DFT-LDA gives calcium zinc oxysulfide in P6₃mc a volume of 16 Å³ per atom. Measurements on Nd2Ti2O7 (P21) find a = 7.675, b = 5.466, c = 13.005 Å (monoclinic layered perovskite, ceramic, X-ray diffraction, on the paper's own axes). GGA-PBE predicts that layered perovskite neodymium dititanate has a lattice constant a of 7.693 Å, a lattice constant b of 5.527 Å, a lattice constant c of 13.299 Å and a cell angle β of 98.42 degrees. r²SCAN gives chalcopyrite copper gallium sulfide in I4̄2d an elastic constant C33 of 120 GPa, an elastic constant C44 of 54.4 GPa and an elastic constant C66 of 54.8 GPa. PBE0 predicts that orthorhombic perovskite silver niobate in Pbcm has a formation energy of -2.0 eV per atom. r2SCAN+D4 predicts that NiPS3 in C2/m has a volume of 19 Å³ per atom. Experimentally, Co2TiSn (Fm-3m) has a net moment of 0.492 μB/atom (at 5 K, by SQUID magnetometry, on a polycrystal). DFT-LDA gives Heusler Co₂TiSn in Fm3̄m a magnetic moment of 0.4 μB per atom. Experiment gives TmPt3 (Pm-3m) a = 4.04 Å (X-ray powder diffraction). optB86b-vdW predicts that AuCu3-type TmPt₃ has a lattice constant a of 4.061 Å. DFT-LDA predicts that pyrite-type cobalt diselenide has a spin moment of Co of 0.00 μB. As measured, BaMnO3 (hexagonal, P63/mmc) has an ordered moment of 3 μB (for Mn, 1.8 K). r2SCAN with its own U and V predicts that barium manganite in P6₃mc (lattice parameters and atomic positions from r2SCAN+U) has a spin moment of Mn of 2.78 μB. When GdFeO3 (Pnma) is measured, the highest zone-centre phonon is 640.5 cm⁻¹ (powder, 80 K, Raman). HSEsol gives gadolinium orthoferrite (GdFeO₃) (remark: without LO-TO splitting) a highest zone-center phonon of 682 cm⁻¹. vdW-DF-cx gives lithium trivanadate in P2₁/m a formation energy of -2.4 eV per atom. In experiments on SbSI (Pnma), the volume is 29.73 Å³/atom (diffraction). BEEF-vdW gives paraelectric antimony sulfoiodide in Pnma a volume of 35 Å³ per atom.